Q: What does LDA give for Sn7Ge (Cm) (remark: doubtful: it includes the strain energy of another functional's geometry)?
A: The ΔEf is 0.05 eV/atom.

Q: What does r²SCAN give for 3R-AgRhO2?
A: The calculated bandgap is 0.85 eV.
When AgRhO2 (R-3m) is measured, the optical gap is 1.7 eV (the onset of absorption, at an unstated temperature, by diffuse reflectance, on a powder in KBr).

Q: What does LDA give for rhombohedral ordered AlP0.5As0.5 (R3m, #160)?
A: The density ρ is 3.138 g/cc, the ⟨dNN⟩ is 2.379 Å, the a-axis length is 3.911 Å, the c-axis length is 38.31 Å and the mean bond length between the Al site and its 4 nearest neighbours is 2.395 Å.

Task: estimate the r²SCAN result for monoclinic NbWAsP3 (Cm, #8) (biaxially strained by -1.2% in the (001) plane).
Answer: N(E) within ~0.2 eV of EF 0.356 states/eV per atom